selenospinel CuRh2Se4, at 20 gigapascals by PET-OMAD-S (machine-learned potential) -> volume 17 Å³ per atom
VS2 in P-3m1 by DFT (LDA) -> formation energy -1.1 eV per atom
cobalt nickel boride (CoNi3B2) in Fmm2, No. 42, +2% [001] uniaxial strain by DFT-PBEsol -> longest distance from Co to its first shell of neighbours 2.673 Å, mean transverse strain -0.584 %
potassium lanthanum titanium oxide (KLaTi2O6) in Pmm2, No. 25 by DFT-r2SCAN (remark: doubtful) -> mean electron effective mass 0.75 electron masses
NbMoSn2S8 in Pmm2, +2.25% biaxial strain in the (010) plane by PBE+D3(BJ) -> volume 21 Å³ per atom
manganese copper oxide (MnCu2O3) in Pmmn, No. 59 by PBE+U -> formation energy -1.3 eV per atom
dysprosium cobalt silicide (DyCo2Si2) in I4/mmm, No. 139 by PET-OMat-S (machine-learned potential) -> volume 15 Å³ per atom [experiment: volume = 15.10 Å³/atom (diffraction)]
CsBaI3 in Pm-3m by DFT-PBE -> formation energy -1.8 eV per atom
anatase-type zirconium(IV) oxide, (001) in-plane biaxial strain of +1% by DFT-PBEsol -> energy relative to the unstrained cell 2.121 meV/atom, mean in-plane stress, positive in tension 2.544 GPa
yttrium ruthenium tin silicide (YRu3SnSi) in P-6m2, No. 187, (0001) in-plane biaxial strain of +3.6% by DFT-PBEsol -> net magnetic moment 0.0 μB per atom
Ni-Fe compound NiFe in C2/m, No. 12, uniaxial ε_[010] = +3%, ε_⊥ = 0 by PW91 -> density of states within about 0.2 eV of the Fermi level 0.986 states/eV per atom, mean Fermi velocity 2.594 10⁵ m/s, spin polarisation near the Fermi level -66.07 %, largest spin moment on one atom 2.604 μB [experiment: unstrained Fe0.5Ni0.5 (alloy, Fm-3m): ordered moment = 2.54 μB (single crystal, for Fe, 300 K, disordered, neutron scattering)]
Hf2P3I3 in Pm, -0.8% biaxial strain in the (001) plane by DFT-PBE -> density of states within about 0.2 eV of the Fermi level 0.206 states/eV per atom
GeSi2 in P-3m1, No. 164, +2.4% [1-100] uniaxial strain by DFT-PBEsol -> mean transverse strain -0.480 %
Li5Ni3As4O16 in Pm, No. 6 by DFT-r2SCAN -> net magnetic moment 0.2 μB per atom
AsSbNP in P3m1, No. 156 by PBE+D3(BJ) -> density of states within about 0.2 eV of the Fermi level 0.318 states/eV per atom, mean Fermi velocity 5.275 10⁵ m/s
α-aluminum trihydride, at 3 gigapascals by DFT-PBE (remark: without LO-TO splitting) -> highest zone-center phonon frequency 1996 cm⁻¹